Computed values

[DFT (PBE)] CHf3N5W3 [P3m1, #156]: DOS near E_F (about ±0.4 eV) = 0.423 states/eV per atom
[PW91] WTaTe4 [P-3m1]: DOS near E_F (about ±0.4 eV) = 0.429 states/eV per atom
[LDA (VWN)] tantalum molybdenum rhenium sulfide TaMo2ReS8 [P2/m, #10], 4.5 GPa: DOS near E_F (about ±0.4 eV) = 0.495 states/eV per atom
[PBE+D3(BJ)] NbW3S8 [Pmm2], +1.2% uniaxial strain along [001]: DOS near E_F (about ±0.4 eV) = 0.227 states/eV per atom, strain energy per atom = 1.688 meV per atom, uniaxial tensile stress (negative in compression) = 2.629 GPa
[LAK] CoAg2Al2 intermetallic [R-3m, #166], opposite spins on successive (11-20) layers: DOS near E_F (about ±0.4 eV) = 0.362 states/eV per atom, maximum local spin moment = 1.284 μ_B
[DFT-LDA] Si2CGe [P3m1], at 8 GPa: DOS near E_F (about ±0.4 eV) = 0.262 states/eV per atom
[DFT (PBE)] W2MoS9 [Cmmm]: DOS near E_F (about ±0.4 eV) = 0.631 states/eV per atom
[vdW-DF] molybdenum carbide MoC [P63/mmc, #194] (remark: doubtful: the average over energy may be far from the value at the Fermi level itself, and can even change the other way): DOS near E_F (about ±0.4 eV) = 0.374 states/eV per atom
[PW91] cobalt platinum nickel silicide CoPt2Ni3Si6 [P4mm, #99], -0.5% biaxial strain parallel to (001): DOS near E_F (about ±0.4 eV) = 0.274 states/eV per atom
[rSCAN] Nb2Mo2S5Se3 [P3m1] (remark: doubtful): DOS near E_F (about ±0.4 eV) = 0.357 states/eV per atom
[DFT (PBEsol)] TiHf2NbO8 [Cmm2] (remark: doubtful): DOS near E_F (about ±0.4 eV) = 0.327 states/eV per atom, spin polarization ratio near the Fermi energy = 58.36 %
[DFT (PBE)] VMn2Al [Pm-3m] (remark: doubtful): DOS near E_F (about ±0.4 eV) = 0.765 states/eV per atom, maximum local spin moment = 1.376 μ_B, total-energy difference E − E(ordered Fm-3m) = 30.47 meV per atom; vs observed: VMn2Al (Fm-3m): ordered moment 1.5 μB (for Mn, give or take 0.3, by neutron diffraction)
[PBE+D3(BJ)] VW2NbS8 [Pmm2], +1.6% biaxial strain in the (010) plane, other dimensions held: DOS near E_F (about ±0.4 eV) = 0.293 states/eV per atom, spin polarization ratio near the Fermi energy = -18.66 %, maximum local spin moment = 0.787 μ_B, strain energy per atom = 7.195 meV per atom, mean in-plane stress σ_∥ (positive = tensile) = 4.022 GPa
[rev-vdW-DF2] silver gold carbide AgAu3C8 [Amm2, #38]: DOS near E_F (about ±0.4 eV) = 0.404 states/eV per atom
[r2SCAN+D3(BJ)] ordered TaW0.5Mo0.5S4 [Pmm2, #25], -1% biaxial strain parallel to (010): DOS near E_F (about ±0.4 eV) = 0.382 states/eV per atom, strain energy per atom = 3.618 meV per atom, mean in-plane stress σ_∥ (positive = tensile) = -2.976 GPa
[vdW-DF-C09] tantalum molybdenum sulfide TaMo3S8 [Imm2, #44]: DOS near E_F (about ±0.4 eV) = 0.230 states/eV per atom
[DFT (PBEsol)] niobium titanium silicide NbTiSi4 [C2/m, #12], +1.5% biaxial strain parallel to (001): DOS near E_F (about ±0.4 eV) = 0.416 states/eV per atom, strain energy per atom = 5.276 meV per atom, mean in-plane stress σ_∥ (positive = tensile) = 3.552 GPa
[AM05] Ti3Cu2Al [Pmmn]: DOS near E_F (about ±0.4 eV) = 0.612 states/eV per atom
[PBE+D3(BJ)] TaMoS2Se2 [P3m1]: DOS near E_F (about ±0.4 eV) = 0.351 states/eV per atom
[DFT (PBE)] Na4Pd3AuPb4 intermetallic [C222, #21]: DOS near E_F (about ±0.4 eV) = 0.359 states/eV per atom
[RPBE] C3Hf4N3Zr2 [Cm, #8]: DOS near E_F (about ±0.4 eV) = 0.229 states/eV per atom
[DFT (PBEsol)] lithium magnesium cadmium oxide LiMg2Cd3O8 [R3m, #160]: DOS near E_F (about ±0.4 eV) = 0.819 states/eV per atom
[DFT (PBEsol)] hafnium zirconium titanium nitride Hf3Zr2TiN6 [C2/m, #12], +3.6% uniaxial strain parallel to [001]: DOS near E_F (about ±0.4 eV) = 0.327 states/eV per atom, strain energy per atom = 15.09 meV per atom, uniaxial tensile stress (negative in compression) = 12.42 GPa
[DFT (r2SCAN)] Nb5N6 [P63/mcm], -1.5% biaxial strain in the (0001) plane: DOS near E_F (about ±0.4 eV) = 0.308 states/eV per atom, strain energy per atom = 10.02 meV per atom, mean in-plane stress σ_∥ (positive = tensile) = -9.564 GPa
[DFT (r2SCAN)] TbAs [I4/mmm], on the lattice of TbP (remark: doubtful): DOS near E_F (about ±0.4 eV) = 0.304 states/eV per atom
[MS2] manganese platinum arsenide MnPtAs [F-43m, #216], non-spin-polarized (remark: doubtful): DOS near E_F (about ±0.4 eV) = 0.915 states/eV per atom
[DFT (PBEsol)] WNbIr2O8 [Pmmm]: DOS near E_F (about ±0.4 eV) = 0.326 states/eV per atom
[DFT (PBEsol)] nickel antimonide NiSb3 [Im-3, #204], fixed RhSb3 cell: DOS near E_F (about ±0.4 eV) = 0.537 states/eV per atom
[r2SCAN+rVV10] ordered Sn0.25Si0.75 [P3m1, #156], 1.5 GPa: DOS near E_F (about ±0.4 eV) = 0.140 states/eV per atom
[DFT (PBEsol)] titanium molybdenum aluminum carbide Ti3Mo3Al2C4 [P3m1, #156], (10-10) plane strained biaxially by +2%, remaining dimensions unchanged: DOS near E_F (about ±0.4 eV) = 0.466 states/eV per atom
[DFT (r2SCAN)] SiTe6W6Zn [P-6, #174], fixed W6ZnSiSe6 cell: DOS near E_F (about ±0.4 eV) = 0.348 states/eV per atom
[vdW-DF2] Sr5Al9 [R-3m], +2% biaxial strain in the (0001) plane: DOS near E_F (about ±0.4 eV) = 0.447 states/eV per atom